Simulation summary

MACE-MPA-0 (machine-learned potential) run on Gd3NbO7 (C2221) finished: volume = 14.2 Å³/atom
PBEsol run on SrGeH6 (Fm-3m) finished: volume = 16.3 Å³/atom
MACE-MPA-0 (machine-learned potential) run on B20 CrGe (P213), -3% biaxial strain in the (001) plane finished: volume = 13.2 Å³/atom
MEAM (force field) run on 33R-SiC (R3m), pressure: 12 GPa finished: volume = 9.9 Å³/atom [expt.: SiC (P3m1) at ambient pressure: volume 10.33 Å³/atom (diffraction)]
r2SCAN run on Au2CuSn4 (C2/m) finished: volume = 22.5 Å³/atom
PET-OMat-S (machine-learned potential) run on EuPt5 (P6/mmm) finished: volume = 18.8 Å³/atom
optPBE-vdW run on InGa2Se3 (C2/m) finished: volume = 27.9 Å³/atom
r2SCAN run on ZrGe2 (P6222) finished: volume = 18.1 Å³/atom [expt.: ZrGe2 (Cmcm): volume 17.78 Å³/atom (diffraction)]
MACE-MPA-0 (machine-learned potential) run on Fe2Co3Ga (P-3m1), +2% (0001) biaxial strain finished: volume = 12.1 Å³/atom
r2SCAN run on Bi2SO6 (Cmce) finished: volume = 11.8 Å³/atom
r2SCAN run on SrAg2AuGa4 (I4/mmm), +1.2% uniaxial strain along [001] finished: volume = 20.9 Å³/atom
r2SCAN+rVV10 run on InGa3P4 (P3m1) finished: volume = 21.4 Å³/atom
AM05 run on CsKLaBiTe4 (P2/m) finished: volume = 40.3 Å³/atom
EAM (force field) run on Pt2Cu3Al2 (R3m) (remark: doubtful: it relaxed to a cell whose proportions differ from the given one's by over 8%) finished: volume = 13.7 Å³/atom
r2SCAN+rVV10 run on C7F5N (Pc) finished: volume = 12.2 Å³/atom [expt.: C7F5N (Cmce): volume 12.91 Å³/atom (180 K, diffraction)]
r2SCAN run on Pb2Cd2SnSe5 (P-1), pressure: 3 GPa finished: volume = 25.2 Å³/atom
r2SCAN run on HfNi3 (Pmmn) finished: volume = 12.7 Å³/atom
PBEsol+D3(BJ) run on C2H6Hg (P21/c), at 0.5 GPa finished: volume = 9.2 Å³/atom
MACE-MPA-0 (machine-learned potential) run on V4C2SnGe (P-6m2) finished: volume = 12.7 Å³/atom
r2SCAN run on NaMgSbI6 (P312) finished: volume = 39.3 Å³/atom
PBEsol+D4 run on CO2 (R-3m) finished: volume = 15.4 Å³/atom [expt.: CO2 (Pa-3): volume 14.82 Å³/atom (150 K, diffraction)]
HSE06 run on ZrRu2N (P4/nmm) (remark: doubtful) finished: volume = 13.0 Å³/atom
PBEsol run on Cu5AuSn2 (Amm2) finished: volume = 14.8 Å³/atom
LDA run on CBrN (R3m) finished: volume = 19.7 Å³/atom
PBEsol run on ErAuAg (I4mm) finished: volume = 20.3 Å³/atom
CHGNet 0.3.0 (machine-learned potential) run on FePd2Co5 (I4/mmm), pressure: 1.5 GPa finished: volume = 12.1 Å³/atom
PBEsol run on Hf2Fe7 (C2/m) finished: volume = 12.9 Å³/atom
HSE06 run on CsRbK2Pt2Te4 (C2), -0.5% (010) biaxial strain finished: volume = 35.1 Å³/atom
PET-OMat-S (machine-learned potential) run on Ta2Si5C4Ge3 (R3m), pressure: 1 GPa finished: volume = 14.7 Å³/atom
rev-vdW-DF2 run on MoVTe4 (P-3m1), -2% biaxial strain in the (0001) plane finished: volume = 24.6 Å³/atom
PET-OMat-S (machine-learned potential) run on PbSn2HgTe4 (Imma), Imma-ordered, unlike-pair fraction 46% finished: volume = 32.6 Å³/atom
MACE-MPA-0 (machine-learned potential) run on Ti2SiCrC4 (P3m1) finished: volume = 11.8 Å³/atom